First-principles data

W4Mo3 [R-3m] by r2SCAN-L -> density of electronic states g(E) within roughly 0.2 eV on either side of the Fermi level 0.498 states/eV per atom
AuSbSe [C2/m], at 6 GPa by DFT-HSE06 -> density of electronic states g(E) within roughly 0.2 eV on either side of the Fermi level 0.225 states/eV per atom
ScPd2 [Fd-3m] by DFT-r2SCAN (remark: doubtful: two programs disagree under PBEsol) -> density of electronic states g(E) within roughly 0.2 eV on either side of the Fermi level 0.676 states/eV per atom
La2PdPtGe2N2 [P-4m2], +1.6% uniaxial strain along [110] by TM -> density of electronic states g(E) within roughly 0.2 eV on either side of the Fermi level 0.406 states/eV per atom
TiNbN [P4/nmm], constrained to the ZrNbN lattice by vdW-DF-cx -> density of electronic states g(E) within roughly 0.2 eV on either side of the Fermi level 0.559 states/eV per atom
Hf2Ir [I4/mcm] by DFT-PBEsol -> density of electronic states g(E) within roughly 0.2 eV on either side of the Fermi level 0.944 states/eV per atom
Hf3VRh4 [I4/mmm] by HISS -> density of electronic states g(E) within roughly 0.2 eV on either side of the Fermi level 0.356 states/eV per atom, spin polarization P close to the Fermi level 16.32 %, largest local spin magnetic moment μ_spin 2.527 μ_B
C15 HoAl2, uniaxially strained by +3.6% along [001] by SCAN+rVV10 (remark: not the ground state) -> density of electronic states g(E) within roughly 0.2 eV on either side of the Fermi level 1.625 states/eV per atom, spin polarization P close to the Fermi level -70.59 %, largest local spin magnetic moment μ_spin 3.829 μ_B; vs measured: unstrained HoAl2 (Fd-3m): ordered moment = 8.6 μB (for Ho, polarized neutron diffraction)